crystal; space group; system; functional; remark; result; lab value
w-BN; P63mc; -; DFT (r2SCAN); -; formation energy from the elements -1.3 eV atom⁻¹; formation enthalpy -263.2 kJ/mol, or -1.364 eV/atom (powder, 298.15 K, fluorine bomb calorimetry)
Co2CuAg; Pmm2; -; PET-OMat-S (machine-learned potential); -; mixing energy relative to CoAg and CoCu in the P-6m2 structure 33.47 meV atom⁻¹; -
Nb3CoNi7; Cm; -; DFT (LDA); doubtful: it includes the strain energy of another functional's geometry; mixing energy relative to Nb3Co8 and Nb3Ni8 in the C2/m structure -10.03 meV atom⁻¹; -
InGaN2(010) surface; Pmc21; t_film = 11.7 Å; DFT (PBE); doubtful: it includes the strain energy of another functional's geometry; surface energy 1.4 J/m2; -
Pd4SiGe3; Pm; -; DFT (PBE); -; mean density of states in a window of roughly ±0.4 eV centred on E_F 0.275 states/eV per atom; -
CaZrGa2Pb2; Amm2; -; PET-MAD-S 1.6 (machine-learned potential); -; bulk modulus B_0 52 GPa; -
SnGe; P63/mmc; -; DFT (PBE); -; Fermi velocity averaged over the Fermi surface 9.268 10⁵ m/s; -
NaCl(110) surface; -; t_film = 11.9 Å; LAK; doubtful: it includes the strain energy of another functional's geometry; surface energy 0.4 J/m2; NaCl (Fm-3m): surface energy 0.3 J/m² (in air, splitting)